DFT results

With PET-OMAD-S (machine-learned potential), we obtain for GaB2N2P (Imm2) (remark: doubtful: it relaxed to a cell whose proportions differ from the given one's by over 8%) a ΔE$_f$ of -0.63 eV per atom. With MACE-MPA-0 (machine-learned potential), we obtain for Fe$_3$Cu$_3$Sn$_2$ (P$\bar{6}$m2) (remark: without LO-TO splitting) a maximum zone-center phonon frequency (no LO-TO splitting) of 210 cm-1. Calculations on AuBNBr (P3m1) (constrained to the AuBNCl lattice) with AM05 (remark: doubtful) yield a DOS within ~0.2 eV of E$_F$ of 0.252 states/eV per atom. Measurements on ZrO2 (monoclinic, P21/c) find a highest zone-centre phonon of 753 cm⁻¹ (powder, Raman spectroscopy). With PET-MAD-S 1.6 (machine-learned potential), we obtain for rutile-type zirconium oxide (P4$_2$/mnm) (remark: without LO-TO splitting) a maximum zone-center phonon frequency (no LO-TO splitting) of 775 cm-1. With DFT (PBE), we obtain for Li2SrGa2 (I4/mmm) an atomic volume of 22.7 Å³/atom. With MACE-MPA-0 (machine-learned potential), we obtain for BaCaZr$_2$O$_6$ (P4/mmm) an atomic volume of 14.9 Å³/atom. With DFT (PBE), we obtain for a sheet of ReSSe (remark: doubtful) a work function of 4.33 eV. With GFN1-xTB (tight binding), we obtain for Ti2Mo2S3Se5 (P3m1) (on the lattice of W2Mo2S3Se5) (remark: doubtful: so small a gap may close between the k-points) a calculated VBM–CBM gap of 0.08 eV. Calculations on Zr$_2$GeSiO$_8$ (I$\bar{4}$) with HSE06 hybrid DFT yield a calculated E$_g$ (direct) of 5.930 eV. Calculations on KLaHfO4 (P4/nmm) (on the lattice of KLaTiO4) with r2SCAN meta-GGA yield a mean nearest-neighbor separation of 2.113 angstrom and an average of the 5 shortest interatomic distances from the Hf site of 1.974 angstrom. With DFT (PBEsol), we obtain for Nb$_6$PtAu (Pm$\bar{3}$) (-0.8% equibiaxial strain in (001)) a DOS within ~0.2 eV of E$_F$ of 1.175 states/eV per atom. Calculations on Ba$_2$H$_3$NS$_6$ (P$\bar{6}$2m) with DFT (PBE) (remark: doubtful) yield a total (electronic + ionic) dielectric constant of 9.4. Calculations on TaCoNi$_2$Al$_2$ (Amm2) with MACE-MPA-0 (machine-learned potential) (remark: doubtful: it relaxed to a cell whose proportions differ from the given one's by over 8%) yield a B$_0$ of 183 GPa. With r2SCAN+D3(BJ)+SOC, we obtain for Ba$_2$Al$_4$AsP$_3$ (P2$_1$) ([100] axis strained uniaxially by -1.5%) a calculated VBM–CBM gap of 1.28 eV. When unstrained FeB (Pnma) is measured, the band gap is 0 eV (a metal, no gap). Calculations on β-iron monoboride (Pnma) (-0.75% equibiaxial strain in (001)) with DFT (PBEsol) yield a calculated VBM–CBM gap of 0.00 eV. With r2SCAN+rVV10, we obtain for tantalum ditelluride (P6$_3$/mmc) a ΔE$_f$ of -0.39 eV per atom. Calculations on MoAsF (R3m) (uniaxially strained by +2.25% along [1$\bar{1}$00], zero transverse strain) with PBE+D3(BJ) yield an elastic strain energy of 4.378 meV per atom and a stress along the uniaxial loading direction (positive for tension) of 4.140 GPa. With r2SCAN meta-GGA, we obtain for In$_2$AlSb$_2$As (P3m1) a min. optical phonon freq. at Γ (imag. as negative) of 34.50 cm-1. With DFT-LDA, we obtain for Mo$_2$Al (Fm$\bar{3}$m) an atomic volume of 16.9 Å³/atom. With MACE-MPA-0 (machine-learned potential), we obtain for Mg$_2$HgZnO$_4$ (Imm2) a B$_0$ of 122 GPa. Calculations on Ti$_2$V$_2$CN (I$\bar{4}$m2) with PET-OMat-S (machine-learned potential) yield a C44 of 58.62 GPa. With MACE-MPA-0 (machine-learned potential), we obtain for BiTiO3 (R3m) a C44 of 45.31 GPa, a ν$_H$ of 0.308, a longitudinal wave velocity of the polycrystalline aggregate of 4.699 km s⁻¹, a v$_t$ (polycrystal) of 2.474 km s⁻¹ and an elastic-constant Debye temperature T$_D$ of 349.1 K. With DFT (PBE), we obtain for Sn$_2$Si$_3$ (Cm) (-1% equibiaxial strain in (001)) an atomic volume of 26.1 Å³/atom. With DFT (PBE), we obtain for CuGaSi2O6 (C2/c) (on the lattice of CuAlSi2O6) (remark: doubtful) a directional harmonic mean hole mass ⟨1/m$_h$*⟩⁻¹ of 5.429 m_0. When AgGaS2 (I-42d) is measured, the electronic permittivity is 5.7 (optical reflectivity) and the refractive index is 2.4 (chalcopyrite, mid-infrared). Calculations on tetragonal AGS (input structure in space group I$\bar{4}$2d) with DFT (PBE) (remark: doubtful) yield a direction-averaged optical dielectric constant of 7.217 and a long-wavelength refractive index n$_∞$ averaged over polarisation directions of 2.686. Calculations on Mn3IrC (P-4m2) (on the lattice of Mn3IrN) with r2SCAN meta-GGA yield a DOS within ~0.4 eV of E$_F$ of 0.501 states/eV per atom and a maximum site-projected spin moment of 3.109 μ_B. With DFT-LDA, we obtain for MoFeGa$_2$Ge$_2$ (P$\bar{4}$m2) ([100] axis strained uniaxially by +1.6%) a DOS within ~0.2 eV of E$_F$ of 0.796 states/eV per atom, a spin polarization around the Fermi energy of -13.13 %, a maximum site-projected spin moment of 1.444 μ_B, an elastic strain energy of 0.874 meV per atom and a stress along the uniaxial loading direction (positive for tension) of 1.348 GPa. Calculations on KPd$_2$As$_2$ (P4/mmm) with DFT (PBE) yield a min. optical phonon freq. at Γ (imag. as negative) of 75.14 cm-1. Calculations on AlB$_5$N$_6$ (Amm2) with HSE06 hybrid DFT yield a calculated E$_g$ (direct) of 4.396 eV. Calculations on Pb$_3$ZrNb$_2$O$_9$ (Pm) with SCAN (remark: doubtful: it includes the strain energy of another functional's geometry) yield a ΔE$_f$ of -2.33 eV per atom. Calculations on Sc$_2$In$_2$AlN$_5$ (R3m) with LAK yield a directional harmonic mean hole mass ⟨1/m$_h$*⟩⁻¹ of 0.600 m_0. With TPSS, we obtain for Ba2NbSnO6 (I4/m) a DOS within ~0.2 eV of E$_F$ of 0.185 states/eV per atom.